First-principles data

Crystal  Symmetry  expt.  Theory  Remark  Result
CsSnSbF₆  P3, #143  -  r²SCAN  -  m_n* parallel to the (001) plane 1.3 m_0; effective electron mass in the c direction 0.99 m_0
Sr₂IrP  P2₁/m, #11  -  r²SCAN+rVV10  -  mean Bader effective charge Q_B of Sr 1.32 e; mean Bader effective charge Q_B of Ir -1.50 e; mean Bader effective charge Q_B of P -1.13 e
Ho3Pt  Pnma  -  r²SCAN  -  E_form -0.81 eV per atom
SrSbAs  P2₁/m, #11  -  r²SCAN+rVV10  -  d_NN(As–As) 2.54 Å; d_NN(Sb–Sb) 2.89 Å; minimum strontium–arsenic bond distance d_min 3.27 Å
SrLa6OsI12  R-3  volume = 42.43 Å³/atom (diffraction)  r²SCAN+rVV10  -  average volume per atom 42.2 Å^3/atom
LiPuRuRh  F4̄3m, #216  -  r²SCAN  -  magnetic moment at the Li site 0.04 μ_B; magnetic moment at the Pu site 4.42 μ_B; magnetic moment at the Ru site -0.76 μ_B; magnetic moment at the Rh site -0.36 μ_B
Ba2MgZn3  Cmcm  -  r²SCAN  -  barium electric field gradient (V_zz) -3.93 ×10²¹ V/m²; EFG asymmetry parameter η at the Ba site 0.57; size of the Ba NMR quadrupolar coupling C_Q 22.4 MHz; highest nuclear quadrupole resonance frequency of barium 11.8 MHz; magnesium electric field gradient (V_zz) 1.67 ×10²¹ V/m²; EFG asymmetry parameter η at the Mg site 0.14
Dy4PdGa12  Im-3m  -  r²SCAN  -  imaginary part of the interband dielectric function at 0.5 eV 113; imaginary part of the interband dielectric function at 0.75 eV 72; imaginary part of the interband dielectric function at 1 eV 55; imaginary part of the interband dielectric function at 1.25 eV 47; imaginary part of the interband dielectric function at 1.5 eV 36; imaginary part of the interband dielectric function at 2 eV 28
MnRhO₄  P2₁/c, #14  -  r²SCAN+U  -  worst-axis ρ_0λ 162 ×10⁻¹⁶ Ω m²; degree of spin polarization of the current 100 %
Zr₂Pd₂InBi  I4̄2d, #122  -  r²SCAN  -  E_form -0.70 eV per atom
RbPHSe₃  C2/m, #12  -  r²SCAN+rVV10  -  a-axis hole mass m_h,a 0.60 m_0; b-axis hole effective mass 0.64 m_0; hole effective mass perpendicular to the ab plane 45 m_0
PbBeF4  Pnma  -  r²SCAN shifted to the HSE06 gap + spin-orbit coupling  -  photon energy hν at the 1 per micron onset of direct absorption 6.34 eV; calculated onset–gap separation (E_onset − E_gap) 0.07 eV; photon energy hν at the 10 per micron onset of direct absorption 6.54 eV; direct optical absorption coefficient α at λ = 589 nm 0.00 per μm; ideal solar cell efficiency for a 0.5 μm thick absorber with direct absorption only 0.0 %
AuRhTe₄  P2/m, #10  -  r²SCAN+rVV10  -  E_form -0.30 eV per atom
Fe₅ZnAl₆  Cmmm, #65  -  r²SCAN  -  E_form -0.18 eV per atom
MgRh₆SiAs₃  P6̄m2, #187  -  r²SCAN  metallic, and in good metals electrons carry most of the heat  K/μ 2.99; longitudinal elastic wave velocity (v_l) 5.62 km s⁻¹; shear wave velocity 2.70 km s⁻¹; average sound speed v_avg 3.04 km s⁻¹; T_D 368 K; glass limit of κ_lat 1.0 W/(m·K)
Ca4PNBr2  P2/m  -  r²SCAN  -  average volume per atom 23.8 Å^3/atom